{"compound": "monoclinic Ag3PtF7", "space_group": "No. 8", "system": "neutral Ag vacancy (V_Ag) (3-fold site), relative to the pure elements, supercell of 33 atoms", "method": "HSE", "remark": "doubtful: it includes the strain energy of another functional's geometry", "formation enthalpy [eV]": 1.61}
{"compound": "MgCd2O3", "space_group": "Cc", "system": "(010) surface, 10.4 Å film", "method": "DFT-LDA", "EA [eV]": 4.87}
{"compound": "trigonal HfSi2C3", "space_group": "No. 156", "system": "substitutional B on the Si site (B_Si) (site 3 of 4), 1/16 substitution", "method": "r²SCAN", "length of lattice vector a [angstrom]": 3.213, "c-axis length [angstrom]": 16.11, "average bond length at the dopant site (4 nearest neighbors) [angstrom]": 1.838, "change in cell volume per atom [%]": -0.988}
{"compound": "cubic Sr2MgZn", "space_group": "No. 225", "system": "substitutional Li on the Mg site (Li_Mg), 1/8 substitution", "method": "SOGGA", "electronic DOS in a window of about ±0.4 eV centered on the Fermi energy [states/eV per atom]": 0.824}
{"compound": "A-site-ordered perovskite GdMn4Cu3O12", "system": "neutral Mn antisite on the Cu site (Mn_Cu), relative to the pure elements, supercell of 40 atoms", "method": "r²SCAN", "remark": "doubtful", "formation enthalpy [eV]": -2.87}
{"compound": "orthorhombic CuSbSnS4", "space_group": "No. 74", "system": "neutral H at an interstitial site (H_i), cell size N_atoms = 28", "method": "r²SCAN", "electronic DOS in a window of about ±0.4 eV centered on the Fermi energy [states/eV per atom]": 0.185}
{"compound": "monoclinic Pb5SSe2Te2", "space_group": "No. 12", "system": "(010) facet, 6.6-Å-thick slab", "method": "optPBE-vdW", "remark": "doubtful: it includes the strain energy of another functional's geometry", "γ_surf [J m⁻²]": 0.58}
{"compound": "cubic Cs2AgRhF6", "space_group": "No. 225", "system": "(110) facet, 12.4-Å-thick slab", "method": "HSE", "⟨dNN⟩ [angstrom]": 2.228, "film thickness (nucleus to nucleus) [angstrom]": 11.97, "separation of the closest pair of atoms [angstrom]": 1.940}
{"compound": "monoclinic Sr2SnSbP", "space_group": "No. 8", "method": "GGA-PBEsol", "formation energy [eV per atom]": -0.77}
{"compound": "monoclinic Cs2SrSn2Se4", "space_group": "No. 12", "system": "(010) facet, 4.2-Å-thick slab", "method": "HISS", "remark": "doubtful: the cells may differ in a second way, such as a distortion that only some of them made, so their differences needn't come from the stated change", "VBM depth below vacuum [eV]": 4.78}
{"compound": "half-Heusler TiNiGe", "method": "r2SCAN+rVV10", "hole effective mass (harmonic mean over directions) [m_0]": 0.798}
{"compound": "rhombohedral LiNiH3", "space_group": "No. 166", "method": "GGA-PBEsol", "electronic DOS in a window of about ±0.4 eV centered on the Fermi energy [states/eV per atom]": 0.139}
{"compound": "tetragonal Be2Zn3SSe4", "space_group": "No. 119", "system": "substitutional As on the S site (As_S), 1/5 substitution", "method": "HSE", "calculated largest eigenvalue gap in the neighborhood of the Fermi level [eV]": 1.723, "calculated gap between the highest occupied and lowest unoccupied levels [eV]": 0.855, "net spin magnetization integrated over the cell [μB]": 1, "maximum spin magnetic moment on a single atom [μB]": 0.316}
{"compound": "trigonal Mg2CdZnO4", "space_group": "No. 156", "system": "(11-20) facet, 5.0-Å-thick slab", "method": "GGA-PBEsol", "VBM depth below vacuum [eV]": 5.59}
{"compound": "triclinic Cu4CoSnSiS7", "space_group": "No. 1", "method": "r²SCAN", "remark": "not the ground state", "net magnetic moment μ [μ_B/atom]": 0.21}
{"compound": "YLu2ScO6", "space_group": "R3", "system": "P substituting for O (site 1 of 2), 1 in 24", "method": "GGA-PBEsol", "net spin magnetization integrated over the cell [μB]": 1, "maximum spin magnetic moment on a single atom [μB]": 0.387}
{"compound": "rhombohedral TaTe2", "space_group": "No. 160", "system": "two-dimensional crystal, thickness 1 layer", "method": "DFT-LDA", "vacuum work function [eV]": 5.22}
{"compound": "CaMgGe", "space_group": "Pnma", "method": "PET-OMat-S+D3(BJ) (machine-learned potential)", "mean atomic volume [A^3/atom]": 22.4}
{"compound": "tetragonal PtNi3Al4", "space_group": "No. 139", "method": "PET-OMat-S (machine-learned potential)", "stiffness matrix element C44 [GPa]": 106.2, "VRH Poisson's ratio": 0.342, "longitudinal sound velocity vl (polycrystalline) [km s⁻¹]": 5.554, "polycrystalline transverse sound velocity [km s⁻¹]": 2.719, "θD from elastic constants [K]": 389.2}
{"compound": "Co2Cu2Al", "space_group": "R-3m", "system": "Pb substituting for Al, 1 in 7", "method": "vdW-DF2", "remark": "doubtful: the cells may be in different spin or electronic states, so their differences needn't come from the stated change", "electronic DOS in a window of about ±0.4 eV centered on the Fermi energy [states/eV per atom]": 0.948, "net spin magnetization integrated over the cell [μB]": 13.03}
{"compound": "hexagonal YAuSi", "space_group": "No. 186", "system": "neutral Au vacancy (V_Au), cell size N_atoms = 24", "method": "WC", "electronic DOS in a window of about ±0.4 eV centered on the Fermi energy [states/eV per atom]": 0.468}
{"compound": "monoclinic YSc4In3N8", "space_group": "No. 10", "system": "substitutional Lu on the Sc site (Lu_Sc) (site 2 of 2), 1/12 substitution", "method": "optB88-vdW", "remark": "doubtful: it includes the strain energy of another functional's geometry", "energy of substitution [eV]": 0.22}
{"compound": "monoclinic Cs2GeSeTe", "space_group": "No. 11", "system": "(010) facet, 4.4-Å-thick slab", "method": "HSE", "VBM depth below vacuum [eV]": 3.21}
{"compound": "DyAgSb2", "space_group": "P4/nmm", "measured": "volume 23.78 Å³/atom (diffraction)", "method": "PET-OMat-S (machine-learned potential)", "mean atomic volume [A^3/atom]": 24.5}